tetragonal NbNi in P4/mmm; RPA@r2SCAN; ΔHf: -0.1 eV/atom [lab value: NbNi (phase not stated): formation enthalpy = -45.2 kJ/mol, or -0.234 eV/atom]
rhombohedral MgGeS2 in R-3m; PBEsol; ΔHf: -0.8 eV/atom
LiSnAs in R-3m, -1% biaxial strain in the (10-10) plane; LAK; volume per atom: 24 A^3/atom
ZrGe2N4 in R3m; PBEsol; elastic constant C33: 245.1 GPa; elastic constant C44: 73.52 GPa; Voigt-Reuss-Hill Poisson ratio ν_VRH: 0.321; longitudinal sound speed in the polycrystalline material: 6.862 km s⁻¹; aggregate shear-wave velocity VS: 3.525 km s⁻¹; Debye temperature from elastic constants: 523.1 K
orthorhombic Ta3Mn in Cmmm, lattice fixed to that of W3Mn; HSE06; calculated band-gap energy: 0.0 eV
orthorhombic MoCu3 in Pmmn, lattice fixed to that of MoNi3; HISS; calculated band-gap energy: 0.0 eV
Al3Rh2 in P-3m1; PBEsol; DOS near EF (about ±0.2 eV): 0.569 states/eV per atom
rhombohedral HfZrSnS6 in R3; vdW-DF2; ΔHf: -1.4 eV/atom
trigonal ZrMoGeS6 in P3m1; rVV10; lowest Γ-point phonon frequency excluding acoustic modes (imaginary reported as negative): 28.38 cm-1
monoclinic Mg2ZrO4 in C2/m; SevenNet-0 (machine-learned potential) (remark: without LO-TO splitting); top zone-centre optical mode: 682 cm-1
monoclinic SnFBr in C2/m, at a pressure of 4 GPa; rVV10; lowest Γ-point phonon frequency excluding acoustic modes (imaginary reported as negative): 38.33 cm-1
trigonal Ag2ZnGa2 in P-3m1; HSE06; ΔHf: 0.0 eV/atom
trigonal Ga4Te3Se in P3m1, under +1.5% shear between [0001] and [11-20]; LDA; total energy per atom referenced to zero strain: 0.197 meV/atom; τ_shear: 0.149 GPa
triclinic Mg4Si3GeN8 in P1, +1.2% uniaxial strain parallel to [010]; PBE0; calculated direct band gap: 6.170 eV
hexagonal strontium disilicide (SrSi2) in P6_3mc; HISS+SOC; DOS near EF (about ±0.2 eV): 0.088 states/eV per atom
ThCr2Si2-type SrCo2Si2 in I4/mmm; PBEsol; ρ0λ along c: 15.28 10⁻¹⁶ Ω m²
tetragonal Ir2MnGa in P4/mmm; optB86b-vdW; DOS near EF (about ±0.2 eV): 0.674 states/eV per atom; mean magnitude of the group velocity on the Fermi surface: 2.750 10⁵ m/s; spin polarisation near the Fermi level: 87.63 %; maximum site-projected spin moment: 3.455 μB
Ga4Al2Sb3As3 in P-4m2; HSE06 (remark: doubtful: it includes the strain energy of another functional's geometry); ΔHf: -0.4 eV/atom
Ir3Ni in R-3m; r2SCAN (remark: doubtful); bulk elastic modulus: 326 GPa
cubic ZrZnCu4 in F-43m; PET-OMat-S (machine-learned potential); bulk elastic modulus: 126 GPa
AcZn2PN4 in I-42m; r2SCAN; volume per atom: 12 A^3/atom
orthorhombic InAl3AsSb3 in Amm2; CAM-B3LYP; calculated band-gap energy: 3.4 eV
In3Al3Sb2As4 in P3m1; SG4 (remark: without LO-TO splitting); top zone-centre optical mode: 363 cm-1
MnB4 in Pnnm; SevenNet-0 (machine-learned potential); volume per atom: 7 A^3/atom [lab value: MnB4 (C2/m): volume = 7.33 Å³/atom (diffraction)]
orthorhombic Sc2ZrS4 in Cmmm; MACE-MPA-0 (machine-learned potential) (remark: without LO-TO splitting); top zone-centre optical mode: 320 cm-1
cubic Be4S3O in P-43m; rMGGAC; calculated direct band gap: 3.329 eV
monoclinic Na2LiN9 in C2/m; PBEsol+D3(BJ)-ATM (remark: without LO-TO splitting); top zone-centre optical mode: 2192 cm-1
orthorhombic Sr2Mg4Bi3Sb in Amm2; PBEsol+D3(BJ); bulk elastic modulus: 41 GPa
orthorhombic Rb4AlGa3Si2Ge2 in Imm2, +0.8% uniaxial strain parallel to [001]; r2SCAN; lowest Γ-point phonon frequency excluding acoustic modes (imaginary reported as negative): 46.34 cm-1
tetragonal molybdenum monoboride; r2SCAN; DOS near EF (about ±0.2 eV): 0.320 states/eV per atom
cubic Mn2CoSn in F-43m, +2.4% uniaxial strain parallel to [111]; optB88-vdW; net spin moment: 1.9 Bohr magnetons per atom [lab value: unstrained Mn2CoSn (F-43m): saturation moment per atom = 0.745 μB (polycrystal, 5 K, SQUID)]
monoclinic InAlBSb3 in Cm; PBEsol; ΔHf: 0.2 eV/atom